When AuCu3 (P-6m2) is calculated with EAM (force field), the second-order elastic constant C44 is 22.55 GPa. We ran DFT (LDA) on a neutral N-site vacancy in BN (Fmm2) (N-rich environment, 24 atoms per supercell) (remark: doubtful: it includes the strain energy of another functional's geometry) and found that its ΔEf is 8.45 eV. We ran PBE+D3 on ordered In0.5Ga0.5Sb0.5P0.5 (R3m) and found that its computed electronic band gap is 0.00 eV. Experimentally, OsS2 (Pa-3) has a formation enthalpy of -35 kcal/mol, or -0.506 eV/atom (298 K). We ran MACE-MPA-0 (machine-learned potential) on pyrite-type OsS2 (Pa-3) and found that its E_f is -0.38 eV atom⁻¹. We ran DFT-PBE on D023-ZrGa3(100) (t_film = 10.0 Å) and found that its WF is 4.00 eV. When MoS2 (2H monolayer, P63/mmc) is measured, the ionisation energy is 6.02 eV (monolayer, UPS). When a sheet of 3R-MoS2 (R3m) (3 layers) is calculated with DFT-r2SCAN (remark: doubtful), the VBM depth below vacuum is 5.35 eV. We ran DFT-PBE on ordered Hf0.5Zr0.5Si(010) (Pmc2_1) (t_film = 15.9 Å) and found that its DOS within ~0.2 eV of EF is 0.574 states/eV per atom. When Zr5TiO6 (P-6) is calculated with DFT-PBE, the mass per unit volume is 6.583 g/cm3, the mean nearest-neighbour (NN) spacing is 2.176 Å, the lattice parameter a is 5.269 Å, the c is 6.295 Å, the average distance from Ti to its 3 nearest neighbors is 2.206 Å and the average distance from Zr to its 3 nearest neighbors is 2.211 Å. In experiments on SrAl4 (body-centred tetragonal, I4/mmm), the work function is 3.05 eV (film, (001) face, UPS secondary electron cutoff). When the (100) surface of SrAl4 (I4/mmm) (6.6 Å film) is calculated with DFT-PBEsol, the WF is 3.89 eV. We ran DFT-PBE on the (100) surface of ε-Ag3Sn (Pmmn) (9.8 Å film) and found that its mean nearest-neighbour (NN) spacing is 2.966 Å, its distance between the top and bottom atomic planes of the slab is 7.415 Å and its shortest nearest-neighbor distance is 2.945 Å. In experiments on NiSb (P63/mmc), the volume is 17.22 Å³/atom (diffraction). When breithauptite (NiSb) is calculated with revPBE, the volume is 17.9 A^3/atom. When a Fe-for-Mo substitution (site 3 of 4) in ordered MoS1.25Se0.75 (P3m1) (1 of 12 replaced) is calculated with PET-OMat-S+D3(BJ) (machine-learned potential), the energy of substitution is 2.38 eV. We ran DFT-PBEsol on Ta2NbGe4Si2(001) (C222) (t_film = 20.0 Å) and found that its surface energy is 2.06 J/m². When In3AlO6 (Cm) is calculated with DFT (LDA), the effective mass of electrons is 0.22 m0. We ran DFT (LDA) on ordered Mg0.5Cd0.5Te(11-20) (P3m1) (t_film = 9.1 Å) and found that its surface energy is 0.36 J/m². When ordered Mg0.25Zn0.75S0.5Se0.5(11-20) (P3m1) (t_film = 7.8 Å) is calculated with MACE-MPA-0 (machine-learned potential), the surface energy is 0.29 J/m².